Calculated properties

S1 Se4 Te1 Y4 (space group Cm, No. 8) | mBEEF | V/N: 29.9 Å³/atom
Ca1 Ir1 La1 Zn1 (space group C2, No. 5) | PBEsol | V/N: 23.7 Å³/atom
N2 Ta1 W1 (space group P3m1, No. 156) | MACE-MPA-0 (machine-learned potential) | V/N: 12.1 Å³/atom
Al4 Co1 Ru3 (space group I4/mmm, No. 139) | r2SCAN+rVV10 | V/N: 12.7 Å³/atom
Ag1 Pd8 Zn2 (space group Immm, No. 71) | r2SCAN+SOC | V/N: 15.2 Å³/atom
Co1 Ir1 Mn2 Ni5 (space group Cm, No. 8) | MACE-MPA-0 (machine-learned potential) | V/N: 11.8 Å³/atom
Pd1 V7 (space group Im-3m, No. 229) | mBEEF | V/N: 13.3 Å³/atom
Sc2OS2 (space group P4/nmm) | r2SCAN+D3(BJ) | V/N: 17.1 Å³/atom
Nb2WTiO8 (space group Cmmm) | r2SCAN | V/N: 11.3 Å³/atom
Ir4 Ni1 W5 (space group P4/mmm, No. 123) | SevenNet-l3i5 (machine-learned potential) | V/N: 14.8 Å³/atom
Ag1 Y3 Zn2 (space group P4/mmm, No. 123) | PBEsol | V/N: 22.1 Å³/atom
calcium diselenite (CaSe2O5) (space group C2/c, No. 15) | r2SCAN | V/N: 16.0 Å³/atom [lab value: CaSe2O5 (Pbca): volume 14.98 Å³/atom (diffraction)]